DFT results

- SnPb3S2Se2 (Cmmm, orthorhombic), point defect V_Pb^0 (next to 2 S and 4 Se), 32-atom supercell: PBE0 calculated widest band gap in the vicinity of the Fermi level 1.182 eV, calculated E_LUMO − E_HOMO 1.182 eV
- InAl3As2Sb2 (P-4m2): DD-RSH-CAM calculated widest band gap in the vicinity of the Fermi level 1.513 eV, calculated E_LUMO − E_HOMO 1.513 eV
- HfZrS4, neutral S vacancy (next to 1 Hf and 2 Zr) in a sheet, 24-atom cell: r²SCAN electron work function 4.91 eV
- Zn6S5Se(100) slab (C2, monoclinic), d_slab = 11.5 Å: HSE12 ionization energy 6.83 eV
- Al2Mo2TaW3 (Pmm2, orthorhombic): r²SCAN+SOC average volume per atom 15.6 Å^3/atom
- NiC4N2H8O4 (C2/m, monoclinic), two-dimensional structure, 1-layer slab: r²SCAN CBM effective mass 3.95 m_e
- Ca2MgS3 (Immm), (001) surface, 11.6 Å film: HSE06 E_vac − E_CBM 1.53 eV
- Al5Cu2Ag (Cm, monoclinic), point defect Ge_Al (next to 3 Ag, 5 Al and 5 Cu), sublattice concentration 1/15: PBEsol energy of substitution 0.56 eV
- MnPrSi(100) slab (P4/nmm, tetragonal), d_slab = 3.9 Å: r²SCAN+SOC net magnetic moment μ 2.04 μ_B/atom
- ZnYSbO(100) slab (P4/nmm, tetragonal), d_slab = 4.0 Å: BEEF-vdW (remark: doubtful: it includes the strain energy of another functional's geometry) surface energy σ 0.61 J/m^2
- AgCuY2Se4 (Pm, monoclinic): PBEsol average volume per atom 23.6 Å^3/atom
- Sn2Pd4Ca3(010) slab (C2/m, monoclinic), d_slab = 6.8 Å: PBEsol electron work function 3.73 eV
- Hf3S5Te (P31m, trigonal), point defect Te_S^0 (site 1 of 2), 27-atom supercell: optB88-vdW calculated widest band gap in the vicinity of the Fermi level 0.451 eV, calculated E_LUMO − E_HOMO 0.451 eV
- Ga4ZnMn5(101) slab (P4/mmm, tetragonal), d_slab = 7.9 Å: r²SCAN density of states N(E) averaged over approximately EF ± 0.2 eV 0.511 states/eV per atom, electron spin polarization in an energy window around EF -19.70 %, maximum local spin moment 4.112 μ_B
- Co3Cu2 (Cm), Pt substituting for Cu (next to 10 Co and 2 Cu), 1 in 12: r²SCAN density of states N(E) averaged over approximately EF ± 0.4 eV 0.758 states/eV per atom, electron spin polarization in an energy window around EF -64.32 %, net spin magnetisation per cell 34.01 μ_B, maximum local spin moment 1.983 μ_B
- Fe5CoNi4 (P4/mmm): r²SCAN+rVV10 density of states N(E) averaged over approximately EF ± 0.2 eV 0.646 states/eV per atom, electron spin polarization in an energy window around EF -59.84 %, maximum local spin moment 2.958 μ_B
- GaCa5(101) slab (P4/mmm, tetragonal), d_slab = 10.9 Å: PBEsol density of states N(E) averaged over approximately EF ± 0.2 eV 1.154 states/eV per atom
- TiSi3O8 (P3, trigonal): WC calculated widest band gap in the vicinity of the Fermi level 4.354 eV, calculated E_LUMO − E_HOMO 4.354 eV
- FeSeS (P213, cubic), point defect V_Se^0, 24-atom supercell: r²SCAN average displacement of first-nearest-neighbor atoms away from the defect site -0.049 Å, maximum host-atom displacement Δr_max 0.181 Å
- marcasite-type OsTe2(010) slab, d_slab = 12.8 Å: N12 surface energy σ 1.08 J/m^2
- In2Au3PdCa2 (P3m1, trigonal), point defect Na_Ca (14-fold site), sublattice concentration 1/8: HSE06 energy of substitution 1.48 eV
- Mg2SiTe4 (I-42m, tetragonal), point defect Si_Te^0, 56-atom supercell, referenced to the pure elements: MACE-MPA-0 (machine-learned potential) E_form 2.37 eV
- Ga2PdPtLa(100) slab (P4/nmm, tetragonal), d_slab = 6.5 Å: r²SCAN+SOC electron work function 3.82 eV
- Ir3Ti (P63/mmc, hexagonal): r²SCAN+SOC average volume per atom 14.3 Å^3/atom [experiment: Ir3Ti (Pm-3m): volume = 14.36 Å³/atom (diffraction)]